Calculated properties

Q: What does HSE give for Ni2Ge [P63/mmc] (+1% biaxial strain in the (0001) plane)?
A: The calculated E$_{g}$ is 0.0 eV.

Q: What does mTASK give for GeSiC$_{2}$ [P$\bar{6}$m2]?
A: The calculated E$_{g}$ is 2.5 eV.

Q: What does HSE give for Ta$_{2}$HfSi$_{3}$C$_{6}$ [P3m1]?
A: The calculated E$_{g}$ is 0.0 eV.

Task: estimate the HSE result for polonium(IV) oxide [Fm$\bar{3}$m] (+3% biaxial strain in the (001) plane, other dimensions held).
Answer: calculated E$_{g}$ 2.3 eV

Task: estimate the B3PW91 result for V$_{4}$Co$_{4}$SiGe$_{3}$ [P$\bar{4}$3m].
Answer: calculated E$_{g}$ 1.9 eV

Task: estimate the GGA-PBEsol result for YScIrZn [F-43m].
Answer: calculated E$_{g}$ 0.0 eV

Q: What does HSE give for In$_{2}$Ga$_{2}$N$_{3}$As [Pmm2] (+3.6% biaxial strain in the (010) plane, other dimensions held)?
A: The calculated E$_{g}$ is 0.0 eV.

Task: estimate the rVV10 result for tungstyl chloride [Pmc2$_{1}$] (-3% biaxial strain in the (100) plane, other dimensions held).
Answer: calculated E$_{g}$ 1.5 eV
Measurements on unstrained WO2Cl2 (Cc) find a band gap of 2.8 eV (UV-vis diffuse reflectance).